compound, symmetry, system, observed, functional, remark, result
InGaAlN3(001), "P2_1, No. 4", 4.9 Å film, -, GGA-PBE, doubtful: it includes the strain energy of another functional's geometry, surface energy 2.0 J/m²
GaBBi2, "P3m1, No. 156", "neutral V_B, 36-atom cell, from the pure elements", -, GGA-PBE, -, defect formation energy -2.4 eV
Ru2RhAl3, P-3m1, -, -, SCAN, doubtful: it includes the strain energy of another functional's geometry, energy of formation -1.0 eV per atom
In2AsSb, P3m1, "(11-20) surface, 6.8 Å film", -, GGA-PBE, -, ionization potential 5.0 eV
Ru4PdNi3Si4, "Pm, No. 6", "neutral V_Si (next to 6 Ni, 1 Pd and 2 Ru), 24-atom cell", -, SCAN, -, density of states within about 0.4 eV of the Fermi level 0.794 states/eV per atom
FeNiSi2(100), "P2_1, No. 4", 13.4 Å film, -, GGA-PBEsol, doubtful: it includes the strain energy of another functional's geometry, surface energy 1.9 J/m²
In2GaPAs2, "Cm, No. 8", -, -, PBE0@PBE, -, computed band gap 1.5 eV
ordered PtGe0.5Si0.5, "Pmc2_1, No. 26", -, -, GGA-PBEsol, -, volume 16 Å³ per atom
MgO, Fm-3m, "(110) surface, 4.5 Å film", MgO (Fm-3m): ionisation energy 9.1 eV (UPS), GGA-PBEsol, -, ionization potential 4.5 eV
HfZrN, "Pmn2_1, No. 31", -, -, r²SCAN, -, lattice constant a 3.271 Å; lattice constant b 5.450 Å; lattice constant c 5.295 Å
SnSSe, P2/m, "Te substituting for Se, 1 in 8", "SnSSe (alloy, P-3m1): band gap 1.59 eV (nanostructure, diffuse reflectance)", HSE, -, computed widest gap near the Fermi level 1.225 eV; computed gap between filled and empty levels 1.225 eV
ordered W0.5Mo0.5SSe, "Pm, No. 6", "2D form, 2 layers", -, optB88-vdW, -, electron affinity 4.2 eV
GeSn2N4(010), "P2_1/m, No. 11", 6.6 Å film, -, SevenNet-l3i5 (machine-learned potential), -, surface energy 1.4 J/m²
rock salt InAs(001), -, 14.1 Å film, "InAs (F-43m): surface energy 0.43 J/m² (single crystal, (110) face, indentation)", GGA-PBEsol, -, surface energy 0.5 J/m²
MgZn2O3, "P3m1, No. 156", "Cu_Mg (site 2 of 2), 1 in 6", -, GGA-PBE, -, net spin moment of the cell 1 μB; largest spin moment on one atom 0.592 μB
ordered InSe0.5S0.5, "R3m, No. 160", "2D form, 2 layers", -, LDA, doubtful, ionization potential 6.2 eV
beta-CuCl(11-20), -, 3.7 Å film, bulk CuCl (F-43m): band gap 3.3 eV (approximate), HSE, -, computed band gap 3.3 eV
CoCu(11-20), "R-3m, No. 166", 4.9 Å film, -, GGA-PBE, -, density of states within about 0.2 eV of the Fermi level 0.982 states/eV per atom; spin polarisation near the Fermi level -61.78 %; largest spin moment on one atom 1.808 μB
AuCu3Sn4, "C2/m, No. 12", -, -, r²SCAN, -, density of states within about 0.2 eV of the Fermi level 0.301 states/eV per atom
monoclinic Cu2GeS3(010), -, 16.7 Å film, -, PW91, doubtful: it includes the strain energy of another functional's geometry, surface energy 0.4 J/m²
Al3SbP2, "Cc, No. 9", "neutral Sb_Al (site 1 of 3), 36-atom cell, from the pure elements", -, r²SCAN, -, defect formation energy 2.8 eV
Gd4TiO4Se4, "C2/m, No. 12", "Cl_Se (6-fold site), 25% Cl", -, r²SCAN, -, largest spin moment on one atom 6.855 μB
TaWMo2S8, "Pmm2, No. 25", -, -, rVV10, -, density of states within about 0.4 eV of the Fermi level 0.290 states/eV per atom
Ga2AlAs3, "P3m1, No. 156", "neutral Ga_Al, 24-atom cell", -, PBE0, -, computed widest gap near the Fermi level 1.968 eV; computed gap between filled and empty levels 1.968 eV